InGa4PAs4(11-20) (space group R3m), 4.0 Å film; r2SCAN+D3(BJ)-ATM; electron affinity: 3.60 eV
Mn4AlSnC2 (space group P-6m2); r²SCAN (remark: not the ground state; doubtful); elastic constant C44: 53.43 GPa; Poisson's ratio (Hill average): 0.251; longitudinal speed of sound in a polycrystal: 5.340 km/s; transverse speed of sound in a polycrystal: 3.078 km/s; elastic Debye temperature: 440.0 K
InGa3Al2As6 (space group Pm); HSE06; lattice constant a: 7.045 Å; lattice constant b: 4.069 Å; lattice constant c: 9.966 Å
CdSiSb2 (space group I-42d); PET-OMat-S+D3(BJ) (machine-learned potential) (remark: without LO-TO splitting); highest zone-center phonon frequency: 333 cm-1
scheelite-type ScVO4, neutral vanadium-site vacancy, 24-atom cell; r2SCAN+D3(BJ); net spin moment of the cell: 5 μB; largest spin moment on one atom: 0.993 μB
Ca2InGaPN (space group Imm2); HSE06 (remark: doubtful: it includes the strain energy of another functional's geometry); energy of mixing from Ca2InGaN2 and Ca2InGaP2 in the P4mm structure: 95.62 meV/atom
Mg3La3Au2In (space group P-62m); MS-B86bl; density of states within about 0.2 eV of the Fermi level: 0.780 states/eV per atom
Heusler MnFe2Si, Fe-site Cr, 1 in 16; GGA-PBEsol (remark: doubtful); density of states within about 0.4 eV of the Fermi level: 0.760 states/eV per atom; spin polarisation near the Fermi level: 80.55 %; net spin moment of the cell: 22.01 μB; largest spin moment on one atom: 2.405 μB
Ga5BN6 (space group P-62m); DD-PBE0; theoretical band gap: 3.16 eV
MgHg2SSe2 (space group Cmc21), (100) surface, 12.7 Å film; HSE06; mean distance to the nearest neighbour: 2.544 Å; distance between the film's outermost nuclei: 10.79 Å; shortest distance between two atoms: 2.462 Å
Sr2CoNbO6 (space group Fm-3m); GGA-PBEsol; theoretical widest gap near the Fermi level: 0.653 eV; theoretical gap between filled and empty levels: 0.653 eV
Ta5Ru6Pt(0 0 1) (space group Immm), 19.0 Å film; r2SCAN+SOC (remark: doubtful: it includes the strain energy of another functional's geometry); surface energy: 2.88 J/m2
TaNi2Al5 (space group I4/mmm), (100) surface, 3.9 Å film; GGA-PBEsol; surface energy: 1.98 J/m2
Co3Zn(1 1 0) (space group P4/mmm), 3.6 Å film; SOGGA; surface energy: 2.50 J/m2
chalcopyrite AgAlSe2 (space group I-42d), Al-site Fe, 1 in 8; r2SCAN+rVV10; net spin moment of the cell: 5 μB; largest spin moment on one atom: 3.680 μB
Hf5Fe4Ga (space group P4/mmm); GGA-PBEsol; bulk modulus: 167 GPa
delafossite AgAlO2 (space group R-3m); DD-PBE0; theoretical band gap: 3.07 eV; vs observed: optical gap = 3.6 eV (powder, diffuse reflectance)
alpha-cristobalite GeO2 (space group P4_12_12), neutral Ge-site vacancy, 24-atom cell; LDA; net spin moment of the cell: 4 μB; largest spin moment on one atom: 0.949 μB
BaZn2AlGe (space group I4mm), (100) surface, 6.7 Å film; GGA-PBEsol; work function: 3.55 eV
Ba6Ni2SiO7 (space group P1), far pair; GGA-PBEsol (remark: doubtful); interaction energy of the pair (negative for attraction): -3.699 eV
Y8GaTe4S3 (space group R-3m), neutral N interstitial, 32-atom cell, from the pure elements; GGA-PBEsol; formation energy: -0.89 eV
Pt2Cu(10-11) (space group R-3m), 11.6 Å film; HSE06 (remark: doubtful: it includes the strain energy of another functional's geometry); surface energy: 1.60 J/m2
Ge3Sn5 (space group Fmm2); HSE06; density of states within about 0.4 eV of the Fermi level: 0.045 states/eV per atom
B4PAsSb2 (space group Pmm2), As-site N, 1 in 8; r²SCAN; theoretical widest gap near the Fermi level: 0.319 eV; theoretical gap between filled and empty levels: 0.319 eV
IrSn2 (space group Fm-3m), Ir-site Sc, 1 in 8; r²SCAN; lattice constant a: 6.434 Å; mean distance from the doped site to its 8 nearest neighbours: 2.945 Å; change in volume per atom: 3.139 %
Ca2MgRh3, (10-10) surface slab, about 10 Å thick (on the ordered crystal's own axes), with La for the outermost Ca; r²SCAN; work function: 2.70 eV
Si9C (space group I-4), neutral H interstitial, 30-atom cell, Si-rich; PET-MAD-S 1.6 (machine-learned potential); formation energy: 1.26 eV
Ge2MnSe4 (space group R-3m); HSE06; largest spin moment on one atom: 4.211 μB
Sn4Si4C3Ge5 (space group P1); r²SCAN; lattice constant a: 3.797 Å; lattice constant b: 8.586 Å; lattice constant c: 10.14 Å
L12 PdCu3 (space group Pm-3m), Sn substituting for Pd, 1 in 8; r²SCAN; lattice constant a: 3.689 Å; mean distance from the doped site to its 12 nearest neighbours: 2.654 Å; change in volume per atom: 1.357 %
SrGaNbO5 (space group C2/c); mBJ; theoretical band gap: 3.97 eV
Mg2Hg3Zn2Te7 (space group P1); r²SCAN; lattice constant a: 9.063 Å; lattice constant b: 10.11 Å; lattice constant c: 11.99 Å